DFT results

Ca8Nb7O20(PO6)(O2)3 [#1]
functional: r2SCAN
mean atomic volume: 13.8 Å³/atom

PbCu16B15Se32 [#82]
functional: r2SCAN
mean atomic volume: 17.5 Å³/atom

YMo2Fe5Co5 [#2]
functional: r2SCAN
mean atomic volume: 13.3 Å³/atom

CdSbP [#5]
functional: r2SCAN+rVV10
mean atomic volume: 26.3 Å³/atom

α-Ga2O3 [R-3c]
functional: r2SCAN
mean atomic volume: 9.7 Å³/atom
measured: Ga2O3 (C2/m): volume 10.44 Å³/atom (273 K, diffraction)

cinnabar-type HgSe [P3221]
functional: r2SCAN+rVV10
mean atomic volume: 26.1 Å³/atom
measured: HgSe (F-43m): volume 28.07 Å³/atom (diffraction)

CaNiGe2 [#63]
functional: r2SCAN
mean atomic volume: 18.2 Å³/atom

Li24TiNb7O32 [#8]
functional: r2SCAN
mean atomic volume: 9.2 Å³/atom

TiTaN3 [Pnma]
functional: HSE06
mean atomic volume: 9.5 Å³/atom

CaAs2O6 [#162]
functional: r2SCAN+rVV10
mean atomic volume: 11.4 Å³/atom

LiPtIn [#187]
functional: r2SCAN
mean atomic volume: 16.0 Å³/atom

LiBaSb [P63/mmc]
functional: r2SCAN+rVV10
mean atomic volume: 31.6 Å³/atom
measured: volume 31.22 Å³/atom (293 K, diffraction)

PtAlO2 [#166]
functional: r2SCAN
mean atomic volume: 10.4 Å³/atom

Mg3In2Ge3 [Pnma]
functional: r2SCAN
mean atomic volume: 22.7 Å³/atom

Pb3SiO5 [P21]
functional: r2SCAN
mean atomic volume: 16.4 Å³/atom

Bi16RhGe16Te47 [P1]
functional: r2SCAN+rVV10
mean atomic volume: 33.3 Å³/atom

Ni16Ti7SiO32 [P-43m]
functional: HSE06
mean atomic volume: 10.2 Å³/atom

dititanium carbide [#141]
functional: r2SCAN
mean atomic volume: 13.3 Å³/atom

RhZr7Ge8O32 [#1]
functional: r2SCAN
mean atomic volume: 10.4 Å³/atom

LuRhGe [#62]
functional: r2SCAN
mean atomic volume: 17.8 Å³/atom
measured: volume 17.73 Å³/atom (diffraction)

Ti3Al7 [#141]
functional: r2SCAN
mean atomic volume: 15.6 Å³/atom

Zn11Pb [#141]
functional: r2SCAN
mean atomic volume: 16.0 Å³/atom

tricalcium dinitride [#164]
functional: r2SCAN
mean atomic volume: 17.1 Å³/atom

Ti2Ta3Mo4 [#139]
functional: r2SCAN
mean atomic volume: 16.6 Å³/atom

YMn2C2 [#164]
functional: r2SCAN
mean atomic volume: 12.6 Å³/atom

Ba4Mg(CN2)4F2 [P21/c]
functional: HSE06
mean atomic volume: 15.1 Å³/atom

BiInS [C2/m]
functional: vdW-DF3-opt2
mean atomic volume: 29.4 Å³/atom

YAl31Sb16P16 [#5]
functional: HSEsol
mean atomic volume: 24.4 Å³/atom

Hf15ZrC8N8 [P1]
functional: r2SCAN
mean atomic volume: 12.1 Å³/atom

Mg2Ag6In [P42/mnm]
functional: r2SCAN
mean atomic volume: 18.0 Å³/atom

Na3U4O12 [#204]
functional: r2SCAN
mean atomic volume: 14.8 Å³/atom

Fe3Al2 [#166]
functional: r2SCAN
mean atomic volume: 13.6 Å³/atom